Computed values

crystal; symmetry; system; observed; method; calculated E_g [eV]
cubic silicon ditelluride; No. 205; -; -; HISS; 0.00
Mn3NP; Cmcm; -; -; BLYP; 0.00
trigonal InAl3Sb3As; No. 156; -; -; HSE06; 0.33
GaS; R-3m; -1.2% uniaxial strain along [11-20]; GaS (3-layer polytype, R-3m): band gap 2.55 eV (film, room-temperature photoluminescence); HSE06+D3; 2.53
monoclinic C12H8AuN5O3; No. 5; +0.75% biaxial strain in the (001) plane; -; r2SCAN+D3(BJ); 1.51
cubic BaCaTaNbO6; No. 216; -; -; LDA; 0.00
trigonal sodium barium lanthanum bromide NaBaLaBr6; No. 143; -0.5% biaxial strain in the (0001) plane; -; r²SCAN; 3.57
pyrite-type PbO2; Pa-3; -; PbO2 (β, P42/mnm): optical gap 1.7 eV; GAM; 0.00